Computed values

When InAlO$_3$ in Imma is calculated with CHGNet 0.3.0+D3(BJ) (machine-learned potential), the volume per atom is 10.1 Å³ per atom. When lonsdaleite (C) (biaxially strained by -1% in the (0001) plane) is calculated with GW (G₀W₀@PBE), the computed energy gap is 4.35 eV. In experiments on unstrained C (diamond, Fd-3m), the band gap is 5.5 eV. We ran GGA-PBE on O3-NaCoO$_2$ in R-3m (at 5 gigapascals) and found that its unit cell dimension a is 2.901 angstrom, its lattice constant c is 15.36 angstrom, its ρ is 5.069 g cm⁻³, its ⟨d$_{NN}$⟩ is 2.030 angstrom, its shortest O–X distance (X in the first shell) is 1.939 angstrom and its maximum distance from O to its first-shell neighbors is 1.939 angstrom. Measurements on NaCoO2 (rhombohedral layered, R-3m) at ambient pressure find a = 2.888, c = 15.599 Å (300 K, hexagonal setting, powder XRD). We ran GGA-PBE on Co2Ni2CuPd in P3m1 and found that its density of electronic states g(E) within roughly 0.4 eV on either side of the Fermi level is 1.175 states/eV per atom, its degree of spin polarisation around E$_F$ is -67.73 % and its maximum spin magnetic moment on a single atom is 1.840 μ_B. When Mo4S2Se3Te3 in Pm is calculated with LDA (remark: doubtful: it includes the strain energy of another functional's geometry), the ΔH$_f$ is -0.55 eV atom⁻¹. We ran GGA-PBEsol on Ag$_6$GaSn in Pmm2 (biaxially strained by +3% in the (001) plane) (remark: doubtful) and found that its strain energy is 12.36 meV per atom. We ran GGA-PBE on LaScF6 in P-3m1 (remark: doubtful) and found that its electron band mass is 6.51 m_e. We ran GGA-PBEsol on rock-salt NaCl in Fm-3m and found that its volume per atom is 21.9 Å³ per atom. As measured, it has a volume of 22.19 Å³/atom (diffraction). When GeSiO4 in Cmmm (+3% shear strain between [001] and [010]) is calculated with r²SCAN, the minimum optical phonon frequency ω$_{min}$ at the Γ point (imaginary modes negative) is 194.3 cm-1, the average high-frequency dielectric constant is 3.611 and the n$_∞$ (orientational average) is 1.900. When GaGe$_2$SbTe$_5$ in P3m1 (biaxially strained by +0.75% in the (0001) plane) is calculated with PBE+rVV10L (remark: doubtful), the density of electronic states g(E) within roughly 0.2 eV on either side of the Fermi level is 0.290 states/eV per atom. When TaTi3Si4 in Pmmm (+0.8% uniaxial strain along [100]) is calculated with GGA-PBEsol, the density of electronic states g(E) within roughly 0.2 eV on either side of the Fermi level is 0.586 states/eV per atom, the strain energy is 0.500 meV per atom and the axial stress under uniaxial loading (tensile positive) is 1.263 GPa. We ran GGA-PBE on Ti2CN in P4/mmm (+0.5% biaxial strain in the (100) plane) and found that its density of electronic states g(E) within roughly 0.2 eV on either side of the Fermi level is 0.323 states/eV per atom, its mean magnitude of the group velocity on the Fermi surface is 5.869 10⁵ m/s, its strain energy is 0.815 meV per atom and its average of the two in-plane principal stresses (tension taken as positive) is 2.825 GPa.